Hf2Mn6B (Fm-3m); r2SCAN; density of states N(E) averaged over approximately EF ± 0.2 eV 0.564 states/eV per atom; spin polarization near the Fermi level -64.24 %; max. atomic spin moment ms 2.873 μ_B
hcp Ni (P63/mmc), +3% uniaxial strain along [0001]; r2SCAN; density of states N(E) averaged over approximately EF ± 0.2 eV 1.685 states/eV per atom; mean Fermi speed 2.560 10⁵ m/s; spin polarization near the Fermi level -83.64 %; max. atomic spin moment ms 0.766 μ_B; vs lab value: unstrained Ni (Fm-3m): ordered moment 0.6 μB (for Ni, reduced to saturation at 0 K)
YB6 (Pm-3m), +2% biaxial strain in the (110) plane; LDA; density of states N(E) averaged over approximately EF ± 0.2 eV 0.121 states/eV per atom; energy difference ΔE with respect to the unstrained lattice 6.908 meV per atom; average in-plane stress (σxx + σyy)/2 (tensile > 0) 6.086 GPa
2H-NbSe2 (P63/mmc); rev-vdW-DF2 (remark: doubtful: a label or description may not fit the structure that was computed); density of states N(E) averaged over approximately EF ± 0.2 eV 0.970 states/eV per atom; ΔE vs. 1T structure -18.39 meV per atom
orthorhombic PtRuW2 (No. 47); r2SCAN-L; density of states N(E) averaged over approximately EF ± 0.2 eV 0.567 states/eV per atom; mean Fermi speed 5.066 10⁵ m/s
tetragonal Sn3PdSr (No. 107); r2SCAN; density of states N(E) averaged over approximately EF ± 0.2 eV 0.326 states/eV per atom; Voigt–Reuss–Hill shear modulus 18.36 GPa; modulus of elasticity (Hill average) 50.26 GPa; elastic modulus C11 77.99 GPa; elastic modulus C12 58.14 GPa; elastic modulus C13 53.22 GPa
hexagonal Al2PtIrMg4 (No. 187), (0001) biaxial strain, ε∥ = +2%, ε⊥ = 0; SCAN+rVV10; density of states N(E) averaged over approximately EF ± 0.2 eV 0.470 states/eV per atom; average in-plane stress (σxx + σyy)/2 (tensile > 0) 5.345 GPa
trigonal Ge2Ga2S5 (No. 164), biaxially strained by -1.2% in the (0001) plane; rev-vdW-DF2; density of states N(E) averaged over approximately EF ± 0.2 eV 0.123 states/eV per atom; energy difference ΔE with respect to the unstrained lattice 2.380 meV per atom; average in-plane stress (σxx + σyy)/2 (tensile > 0) -1.657 GPa
rhombohedral BiIn2Cu (No. 160), (0001) biaxial strain, ε∥ = +2.4%, ε⊥ = 0; r2SCAN-L; density of states N(E) averaged over approximately EF ± 0.2 eV 0.441 states/eV per atom; mean Fermi speed 8.758 10⁵ m/s
tetragonal Ni2AuCuCo (No. 99), (001) biaxial strain, ε∥ = +1.6%, ε⊥ = 0; LDA; density of states N(E) averaged over approximately EF ± 0.2 eV 1.052 states/eV per atom; spin polarization near the Fermi level -57.56 %; max. atomic spin moment ms 1.721 μ_B
monoclinic Cd2ZnCo2La4 (No. 6); PBEsol; density of states N(E) averaged over approximately EF ± 0.2 eV 0.804 states/eV per atom
hexagonal PtNi3 (No. 194), with the lattice vectors of Ni3Fe; HSE06; density of states N(E) averaged over approximately EF ± 0.2 eV 0.322 states/eV per atom; spin polarization near the Fermi level -34.26 %; max. atomic spin moment ms 0.979 μ_B
rhombohedral Ga3AuZr2 (No. 166); PBEsol; density of states N(E) averaged over approximately EF ± 0.2 eV 0.511 states/eV per atom
A15 V3Ge (No. 223), uniaxial strain ∥ [110]: +3%; r2SCAN; density of states N(E) averaged over approximately EF ± 0.2 eV 1.313 states/eV per atom; energy difference ΔE with respect to the unstrained lattice 5.931 meV per atom; uniaxial tensile stress (negative in compression) 5.340 GPa
monoclinic CoZr2Sb (No. 11); HSE06; density of states N(E) averaged over approximately EF ± 0.2 eV 0.482 states/eV per atom
tetragonal Au5AlP (No. 123); LDA; density of states N(E) averaged over approximately EF ± 0.2 eV 0.349 states/eV per atom
tetragonal In4AgTi5 (No. 123); PBEsol; density of states N(E) averaged over approximately EF ± 0.2 eV 0.870 states/eV per atom
MoPt3 (Pm-3m); LDA; density of states N(E) averaged over approximately EF ± 0.2 eV 1.543 states/eV per atom; mean Fermi speed 2.773 10⁵ m/s; max. atomic spin moment ms 0.009 μ_B
tetragonal Au3RuMg4 (No. 123); LDA; density of states N(E) averaged over approximately EF ± 0.2 eV 0.550 states/eV per atom
trigonal palladium metaarsenate (PdAs2O6) (No. 162), (10-10) biaxial strain, ε∥ = +1%, ε⊥ = 0; PBEsol; density of states N(E) averaged over approximately EF ± 0.2 eV 0.447 states/eV per atom; energy difference ΔE with respect to the unstrained lattice 2.104 meV per atom; average in-plane stress (σxx + σyy)/2 (tensile > 0) 3.347 GPa
tetragonal CuIr8 (No. 139); r2SCAN; density of states N(E) averaged over approximately EF ± 0.2 eV 1.068 states/eV per atom; Voigt–Reuss–Hill shear modulus 180.3 GPa; modulus of elasticity (Hill average) 459.9 GPa; elastic modulus C11 593.9 GPa; elastic modulus C12 192.4 GPa; elastic modulus C13 235.1 GPa
BaPtNiAl5 (Imm2); PBEsol; density of states N(E) averaged over approximately EF ± 0.2 eV 0.325 states/eV per atom
hexagonal FeTa6P2 (No. 189), [1-100]–[11-20] shear strain: +1.12%; r2SCAN; density of states N(E) averaged over approximately EF ± 0.2 eV 0.657 states/eV per atom; energy difference ΔE with respect to the unstrained lattice 0.634 meV per atom; shear stress 1.162 GPa
rhombohedral SnInNi3S2 (No. 166), biaxially strained by -0.75% in the (0001) plane; PBEsol; density of states N(E) averaged over approximately EF ± 0.2 eV 0.491 states/eV per atom; energy difference ΔE with respect to the unstrained lattice 0.880 meV per atom; average in-plane stress (σxx + σyy)/2 (tensile > 0) -1.259 GPa